Calculations on sulfur incorporated on the carbon sublattice in hafnium carbide (HfC) in I4/mmm (+1% (001) epitaxial strain, dopant fraction 1/16) with PBEsol (remark: doubtful) yield a substitution energy of -1.03 eV.

With PBE, we obtain for Fe₃CoB₂ in Fmm2 an average DOS within approximately ±0.4 eV of the Fermi level of 0.793 states/eV per atom, a spin polarization P close to the Fermi level of -19.75 % and a maximum atom-resolved spin moment of 1.932 μ_B.

With PBEsol, we obtain for the (11-20) surface of In4NP2As in R3m (6.1 Å film) an E_vac − E_VBM of 5.05 eV.

With MACE-MPA-0 (machine-learned potential), we obtain for PtPdRu₂Ni₂Si₃ in Amm2 an E_f of -0.54 eV atom⁻¹.

With optB86b-vdW, we obtain for ScCd3 in P63/mmc (remark: doubtful: it includes the strain energy of another functional's geometry) an E_f of -0.25 eV atom⁻¹.

Calculations on a neutral S vacancy (site 1 of 2) in MnPS3 in C2/m (30-atom cell, from the pure elements) with PET-OMat-S (machine-learned potential) (remark: doubtful: it includes the strain energy of another functional's geometry) yield an energy of formation of 0.91 eV.

With PBEsol, we obtain for a (100) slab of MnFeGe₂ in P2₁ (4.6 Å slab) a γ_surf of 1.50 J/m².

With rev-vdW-DF2, we obtain for the (100) surface of WMoN2 in Imm2 (7.2 Å film) an average DOS within approximately ±0.2 eV of the Fermi level of 0.645 states/eV per atom.

With SevenNet-l3i5 (machine-learned potential), we obtain for a (112̄0) slab of TaNbCN in R3m (6.3 Å slab) a γ_surf of 2.15 J/m².

Calculations on a 2D form of W₂S₃Se in Cm (3-layer stack) with LDA yield a computed Eg^dir of 1.248 eV.

Calculations on MnCrAl₂O₄Cl₄ in Fmm2 with r²SCAN+rVV10 yield a volume per atom of 15.3 Å³ per atom.

With SCAN, we obtain for Hg₃Sb₂S₂Cl₈ in C2/m (remark: doubtful) a harmonic average of the effective mass of holes over crystal directions of 2.451 m_0.

With HSE06, we obtain for a 2D form of Ge₃H (Br-terminated in place of the outermost H) a computed Eg^dir of 0.973 eV.

Calculations on a (001) slab of rock-salt lead selenide (15.4 Å slab) with PET-OMAD-S (machine-learned potential) yield a γ_surf of 0.25 J/m².

Calculations on a (110) slab of Rb₂ClI in P4/mmm (14.6 Å slab) with PBE+D3(BJ) yield an electron affinity of 1.66 eV.

With r2SCAN, we obtain for thortveitite-type magnesium pyroarsenate a volume per atom of 11.8 Å³ per atom. In experiments on it, the volume is 11.77 Å³/atom (diffraction).

With LDA, we obtain for a neutral copper interstitial defect in Y₃InN₄ in Pmmm (32-atom host supercell, chemical potentials taken from the elemental phases) (remark: doubtful: it includes the strain energy of another functional's geometry) an energy of formation of 3.66 eV.

With AM05, we obtain for a neutral Ti-on-V antisite in TiVO3 in R3c (40-atom cell) (remark: not the ground state) a total magnetization of the cell of 14.92 μ_B and a maximum atom-resolved spin moment of 1.909 μ_B.

With PBEsol, we obtain for a (100) slab of CsLaCdN₂ in Cmc2₁ (7.4 Å slab) an electron affinity of 2.26 eV.

With LDA, we obtain for a neutral H interstitial in ZnO in F-43m (32-atom cell, O-rich) (remark: doubtful: it includes the strain energy of another functional's geometry) an energy of formation of 0.42 eV.

With PBE, we obtain for a (100) slab of SnSiO₄ in P2₁ (9.3 Å slab) an average nearest-neighbor distance of 1.701 Å, a distance between the top and bottom atomic planes of the slab of 7.108 Å and a shortest nearest-neighbor distance of 1.612 Å.

With WC, we obtain for a film, in (001) orientation, of barium orthostannate (Ba₂SnO₄) (thickness t ≈ 13 Å) an E_vac − E_VBM of 3.78 eV.

Calculations on titanium dioxide (TiO₂) in P3₂21 with LDA (remark: doubtful: it includes the strain energy of another functional's geometry) yield an E_f of -3.18 eV atom⁻¹. Measurements on TiO2 (phase not stated) find a formation enthalpy of -939.7 kJ/mol (298.15 K).

With r2SCAN, we obtain for a 2D form of CdI2-type tin diselenide (2-layer stack) a computed Eg^dir of 1.224 eV. Measurements on bulk SnSe2 (CdI2 type (C6), P-3m1) find a smallest direct gap of 1.62 eV (direct transition, optical absorption).